Calculated properties

MACE-MPA-0 (machine-learned potential) gives Ba₂SrTi₃O₉ in P3m1, trigonal a bulk modulus B_0 of 112 GPa. GGA-PBE predicts that ScRuNi₂O₆ in R3, rhombohedral (remark: not the ground state) has a cell volume per atom of 11 Å^3/atom. GGA-PBE predicts that HfZr₂TiO₈ in I4̄, tetragonal has an average electron effective mass of 2.72 m_0. EAM (force field) predicts that A15 Ta₃Au in Pm3̄n, cubic (-0.75% (001) biaxial strain) has a cell volume per atom of 19 Å^3/atom. Measurements on unstrained Ta3Au (Pm-3n) find a volume of 17.78 Å³/atom (diffraction).